DFT results

* Li3Zn2SbO6 (C2/m): r2SCAN meta-GGA volume 9.6 Å³ per atom
* Ba2MgS3 (Pnma, #62): r²SCAN+rVV10 volume 27.4 Å³ per atom
* ClCuH3N (I213, #199): r²SCAN+rVV10 volume 11.7 Å³ per atom [experiment: volume = 12.41 Å³/atom (146 K, diffraction)]
* Co12Mn5Y2 (R3m, #160): r2SCAN meta-GGA volume 13.5 Å³ per atom
* InLuO3 (Ibca, #73): r²SCANh volume 13.5 Å³ per atom
* HgPbSe (Cmme, #67): r²SCAN+rVV10 volume 28.1 Å³ per atom
* C4Ti3W (R-3m, #166): r2SCAN meta-GGA volume 10.2 Å³ per atom
* glaserite-type Tl2MoO4 (P-3m1): r2SCAN meta-GGA volume 19.8 Å³ per atom [experiment: volume = 19.68 Å³/atom (350 K, diffraction)]